HSE06 run on tetragonal AuLiCuPSe₄ (I4̄), +1% [001] uniaxial strain finished: calculated minimum vertical band gap = 1.497 eV, E_strained − E_unstrained = 0.217 meV per atom, tension-positive uniaxial stress = 0.316 GPa
DD-r²SCANH run on Mg2Zn3O5 (I-4m2), -3% biaxial strain in the (001) plane, other dimensions held finished: calculated minimum vertical band gap = 4.317 eV; vs experiment: Zn0.6Mg0.4O (alloy, wurtzite, P63mc): optical gap = 4.35 eV (film, 298 K, approximate, excitonic absorption edge, barrier layers, optical transmittance)
sX-LDA run on trigonal Mg₂STe (P3m1), -2% [0001] uniaxial strain finished: calculated minimum vertical band gap = 2.097 eV, E_strained − E_unstrained = 1.892 meV per atom, tension-positive uniaxial stress = -1.120 GPa
DD-r²SCANH run on monoclinic In₂BiSbS₂ (Cm), -3% [010] uniaxial strain finished: calculated minimum vertical band gap = 1.581 eV
HSE06 run on triclinic Cu₂InAlS₃Se (P1) finished: calculated minimum vertical band gap = 1.927 eV, directional harmonic mean hole mass ⟨1/mh*⟩⁻¹ = 0.544 m0
HLE16 run on oxide argyrodite Li₆PO₅Br finished: calculated minimum vertical band gap = 6.815 eV
HSE06 run on phenacite-type Ge₃N₄, +3.6% shear deformation between [11̄00] and [112̄0] finished: calculated minimum vertical band gap = 3.731 eV
HSE06 run on tetragonal In₃GaAs₄ (P4̄m2) finished: calculated minimum vertical band gap = 0.509 eV; vs experiment: In3GaAs4 (alloy, F-43m): band gap = 0.57 eV (13 K, photoluminescence)
evGW@r²SCAN run on orthorhombic In₃AlSbAs₃ (Pmm2), fixed In₃AlSbP₃ cell finished: calculated minimum vertical band gap = 1.228 eV
r²SCAN+rVV10 run on cubic ZrMnCoGe (F4̄3m), biaxially strained by -3% in the (001) plane (remark: doubtful: the gap is so narrow that the bands may be crossed or inverted) finished: calculated minimum vertical band gap = 0.268 eV
r²SCAN+D3(BJ) run on ScSeF (C2/m), +1.5% biaxial strain in the (001) plane finished: calculated minimum vertical band gap = 2.080 eV
DD-PBE0 run on tetragonal K₂MgSnS₄ (I4̄2m) finished: calculated minimum vertical band gap = 4.284 eV
HSE06 run on rutile SnO₂, biaxially strained by +1% in the (100) plane finished: calculated minimum vertical band gap = 2.805 eV, E_strained − E_unstrained = 2.266 meV per atom, mean in-plane stress (negative in compression) = 2.986 GPa; vs experiment: unstrained SnO2 (P42/mnm): band gap = 3.47 eV (298 K)
SCAN run on rhombohedral InGaZnO₄ (R3m), 8 GPa finished: calculated minimum vertical band gap = 1.796 eV; vs experiment: InGaZnO4 (R-3m) at ambient pressure: band gap = 3.5 eV (single crystal)
GW (G0W0 from PBEsol) run on tetragonal PbTiO₃, -1% [100] uniaxial strain finished: calculated minimum vertical band gap = 3.797 eV
LDA run on monoclinic AuBO₂ (Cc) finished: calculated minimum vertical band gap = 1.211 eV